{"compound": "FeCoB", "space_group": "Fmmm, No. 69", "system": "(001) facet", "method": "r²SCAN", "WF [eV]": 5.05}
{"compound": "CuCdMnPtO6", "space_group": "Pmma, No. 51", "system": "temperature: 300", "method": "Boltzmann equation in r2SCAN+rVV10", "remark": "without scattering by spins", "orientation-averaged phonon thermal conductivity at 300 K from r²SCAN Boltzmann transport calculations [W/m-K]": 18.55, "lowest directional κ_L at 300 K (r2SCAN+vdW) [W/m-K]": 11.88, "maximum-to-minimum directional phonon thermal conductivity ratio at 300 K from vdW-corrected r²SCAN": 2.4}
{"compound": "CeCuS2", "space_group": "P21/c", "method": "r²SCAN", "heat of formation [eV/atom]": -1.64}
{"compound": "BiGaSe2", "space_group": "R-3m, No. 166", "system": "(01-12) facet", "method": "r2SCAN+rVV10", "WF [eV]": 4.78}
{"compound": "Ti2Cu2B3", "space_group": "Cmcm, No. 63", "method": "a learned potential, Reuss's bound at 300 K, on a structure that the potential relaxed and DFT didn't", "Reuss bulk modulus at 300 K from a machine-learning interatomic potential [GPa]": 187.2}
{"compound": "Nb2I5Br", "space_group": "Pmmn", "system": "gap: HSE06, wavelength: 589, thickness: 30", "method": "r2SCAN+rVV10 with independent particles and HSE06's gap", "variation of the optical absorption onset with polarisation [eV]": 0.21, "linear absorption coefficient at a wavelength of 589 nm [per μm]": 6.21, "theoretical maximum solar cell efficiency for a film 30 nm thick [%]": 13.0, "independent-particle electronic dielectric constant": 7.47}
{"compound": "Zn2AuInTe4", "space_group": "Pc, No. 7", "system": "temperature: 300, bands: hse06, carriers: electrons, doping: 19", "method": "perturbation theory (r2SCAN)", "high-frequency dielectric constant used as input to AMSET": 9.7}
{"compound": "Cu2GaAlO4", "space_group": "C2/m, No. 12", "system": "temperature: 300", "method": "r²SCAN", "largest eigenvalue of κ_lat (r2SCAN, phonon BTE, T = 300 K) [W/m-K]": 42.71, "κ_L (avg., isotopically pure, 300 K, r2SCAN-BTE) [W/m-K]": 29.52, "four-phonon scattering rate of heat-carrying phonons normalized to their total rate at 300 K (Boltzmann equation, r2SCAN functional) [%]": 11.6, "phonon MFP at 50% of cumulative κ_L at 300 K from the Boltzmann transport equation with r2SCAN [nm]": 143.5, "κ_L along a at 300 K (BTE, r2SCAN) [W/m-K]": 41.38, "κ_lat,b (300 K, BTE, r2SCAN) [W/m-K]": 24.60}
{"compound": "PdGeTe", "space_group": "P213, No. 198", "method": "r2SCAN+rVV10", "K_0 [GPa]": 101}
{"compound": "Sc2FeCu", "space_group": "Fm-3m", "system": "(111) surface", "method": "r²SCAN", "WF [eV]": 3.33}
{"compound": "Ti2Nb3MoC6", "space_group": "C2/m, No. 12", "system": "(131) facet", "method": "r²SCAN", "surface energy [J/m²]": 1.55}
{"compound": "Sr3InAs3", "space_group": "Pnma, No. 62", "method": "r2SCAN+rVV10", "density ρ [g/cm³]": 4.89, "energy relative to competing phases [meV/atom]": -27, "cohesion energy [eV/atom]": 3.74}
{"compound": "TiNb2C3", "space_group": "C2/m", "system": "spin-orbit: if heavy", "method": "r²SCAN", "Allen–Dynes logarithmic average frequency [meV]": 33.2, "r2SCAN London penetration depth λ_L in the clean limit, including any SOC correction [nm]": 44, "coherence length ξ of the defect-free superconductor from r2SCAN, with any correction for spin-orbit interaction [nm]": 67, "r2SCAN pairing gap variation over the Fermi surface, with spin-orbit correction if any [%]": 29, "r2SCAN λ⟨ω²⟩ with spin-orbit correction where applied [meV²]": 1349}
{"compound": "O3-LiCoO2", "method": "r²SCAN", "mean atomic volume [Å^3/atom]": 7.9, "expt.": "volume = 8.04 Å³/atom (298 K, diffraction)"}
{"compound": "Ti3Ru2OsP3", "space_group": "Amm2, No. 38", "method": "phonons alone in r2SCAN, at 300 K", "electron λ_mfp (300 K, r2SCAN) [nm]": 0.7}
{"compound": "RaZrS3", "space_group": "P63/mmc, No. 194", "method": "r2SCAN+rVV10", "net magnetic moment μ [μB/atom]": 0.00}